Calculations on a nanosheet of ordered W0.5Mo0.5O3 (Pm, #6) (2-layer slab) with PBE0@PBE yield a calculated VBM–CBM gap of 2.9 eV.
With SevenNet-0 (machine-learned potential), we obtain for the point defect Ge_{In} in HgInGaTe4 (I-4, #82) (1 of 5 replaced) a substitution energy E_sub of 0.7 eV.
Calculations on the (100) surface of TiIrSi2 (Pmn21) (5.9 Å film) with DFT-PBE yield an average nearest-neighbour interatomic distance of 2.473 Å, a vertical distance between the film's topmost and bottommost nuclei of 4.210 Å and a minimum interatomic distance of 2.360 Å.
With DFT-PBE, we obtain for AlIn3P2As2 (P1, #1) a ΔHf of -0.3 eV atom⁻¹.
Calculations on ordered In0.5Ga0.5N (P3m1, #156) with DFT-PBE yield a calculated largest spacing between adjacent energy levels near the Fermi level of 0.205 eV and a calculated ε(lowest unoccupied) − ε(highest occupied) of 0.205 eV. Measurements on In0.5Ga0.5N (alloy, wurtzite, P63mc) find a band gap of 1.75 eV (film, 295 K, optical absorption).
Calculations on the (100) facet of ordered Hf0.5Ti0.5O2 (Pmn21, #31) (5.8 Å thick film) with vdW-DF-cx yield a calculated min. direct gap of 4.121 eV.
Calculations on the point defect V_{Se}[0] (site 2 of 7) in ordered NbSe1.75Te0.25 (P3m1, #156) (36 atoms per supercell, pure elements as reference) with PBE+D3(BJ) yield a defect formation energy of 2.7 eV.
With MS2, we obtain for the (001) surface of Al (Fm-3m) (8.0 Å film) a work function φ of 4.3 eV. As measured, it has a work function of 4.41 eV (fcc, (001) face).
Calculations on the (001) facet of γ-TaNO (12.8 Å thick film) with DFT-r2SCAN yield an E_vac − E_CBM of 4.3 eV.
Calculations on alpha-LiSiNO with GLLB-SC yield a calculated min. direct gap of 8.688 eV.
With DFT-PBE, we obtain for a slab cut parallel to the (110) plane of Fe (~10 Å thick, outermost Fe replaced by Ru) an average nearest-neighbour interatomic distance of 2.450 Å, a separation of the outermost nuclei along the surface normal of 8.363 Å and a separation between a replacement atom and the closest atom in the rest of the thin film of 2.567 Å.
Calculations on Ga5NP3As (Imm2, #44) with optB88-vdW yield a calculated min. direct gap of 0.467 eV.
With DFT-PBEsol, we obtain for ordered InSe0.25S0.75 (Pm, #6) an atomic volume of 24 Å^3/atom.
Calculations on LaBiAl2O6 (P4/mmm, #123) with MACE-MPA-0 (machine-learned potential) yield an atomic volume of 11 Å^3/atom.
With DFT-r2SCAN, we obtain for the (10-11) facet of GeSb2Se4 (R-3m, #166) (10.6 Å thick film) (remark: doubtful) a D(E) averaged from about 0.2 eV below to about 0.2 eV above EF of 0.389 states/eV per atom.
Calculations on vacancy-ordered double perovskite Cs2SnCl6 (Fm-3m, #225) with GW (G0W0@PBE) yield a calculated VBM–CBM gap of 5.2 eV. When it is measured, the band gap is 3.9 eV (vacancy-ordered double perovskite).